Simulation summary

Crystal  Space group  Case  Method  Result  experimental value
Rb2ZnSnS4 (rubidium zinc tin sulfide)  I-4, tetragonal  -  r²SCAN  binding energy of a hydrogen-like donor 92.8 meV; orbital radius of a hydrogen-like donor 9.0 Å; static permittivity that screens a point charge 9.1  -
Sr2CaUO6 (strontium calcium uranium oxide)  P21/c, monoclinic  -  DD-RSH-CAM with spin-orbit coupling  calculated band gap 5.8 eV  -
HgGa4Sb4Te  R3m, rhombohedral  neutral Hg vacancy  r2SCAN+rVV10  change of the net moment by a vacancy 0.00 μB  -
Sc10In3Te3 (scandium indium telluride)  P-62m, hexagonal  -  r2SCAN+rVV10  shear modulus 49 GPa; Young's modulus 120 GPa  -
Tl4PbTe3 (thallium lead telluride)  I4cm, tetragonal  NSP calculation  r2SCAN+rVV10  calculated band gap 0.4 eV  Tl4PbTe3 (tetragonal, I4/mcm): band gap 0.19 eV (single crystal, ellipsometry / UV-vis diffuse reflectance)
Sc5Sb2Te  Pnma, orthorhombic  -  r2SCAN+rVV10  bulk modulus 81 GPa  -
Ba6Al2O8(O2)  I4/m, tetragonal  -  a fit to the RPA's screening (on r2SCAN's bands)  inverse range of the screening 1.35 Å⁻¹  -
K3BrCl2  P-3m1, trigonal  -  r²SCAN  volume 33 Å³/atom  -
KNaGdTaO5  P4/nmm  -  HSE06  calculated least direct gap 4.86 eV  -
TbGaSn2O7  P21/c  -  r2SCAN+rVV10  density 6.64 g/cm³; energy above competing phases 153 meV/atom  -
Zr4O (zirconium oxide)  R-3, rhombohedral  (11-26) surface plane  the study of adsorption in HSE06+D4 (starting from r2SCAN's structures)  adsorption energy of H by HSE06+D4 -1.51 eV  -
InGa7O12  P-1  -  HSE06  energy of formation -1.9 eV/atom  -
TlCu4Te3 (thallium copper telluride)  Pmmm, orthorhombic  (001) surface plane  r²SCAN  surface energy 0.0 J/m2  -
ZnAl2O4 spinel  -  -  HSE06 with spin-orbit coupling  excess of the least direct gap over the band gap by HSE06 with spin-orbit coupling 0.00 eV; narrowing of HSE06's band gap by spin-orbit coupling 0.01 eV  -
Zr2Co2In  P4/mbm  (210) surface  r²SCAN  work function 3.6 eV  -
K3OCl  Pnma, orthorhombic  -  HSE06  calculated least direct gap 2.42 eV  -
FeB (iron boride)  Cmcm, orthorhombic  -  r²SCAN  bulk modulus 256 GPa  FeB (Pnma): bulk modulus 248 GPa (powder, X-ray diffraction in a diamond anvil cell to 24 GPa)
TaMo2O6 (tantalum molybdenum oxide)  P42nm, tetragonal  -  r2SCAN+U  net moment 0.0 μB/atom  -
Ca3NCl3  I4132, cubic  -  the study of doping limits (r2SCAN, against HSE06's band edges)  p-type doping limit above the valence-band top 1.59 eV; n-type doping limit below the conduction-band bottom -0.29 eV  -
NaSr2Ta3O9 (sodium strontium tantalum oxide)  P-3m1, trigonal  (10-11) surface plane  r²SCAN  surface energy 1.4 J/m2  -
Er4P3I  P63/mmc  -  r²SCAN  share of the equilibrium shape on {0001} 58.5 %  -
Cu2ZnGeTe2S2  C2, monoclinic  -  r²SCAN  volume 23 Å³/atom  -
HfIr3B4 (hafnium iridium boride)  P63/m, hexagonal  -  r²SCAN  volume 11 Å³/atom  volume 10.75 Å³/atom (diffraction)
InS (indium sulfide)  Pnnm, orthorhombic  Cd at the In position  r2SCAN, against HSE06's band edges  defect's donor level, below the conduction-band bottom 1.89 eV; defect's deepest level, from the nearer band edge 0.51 eV; dopant acceptor level above the valence-band top 0.51 eV  -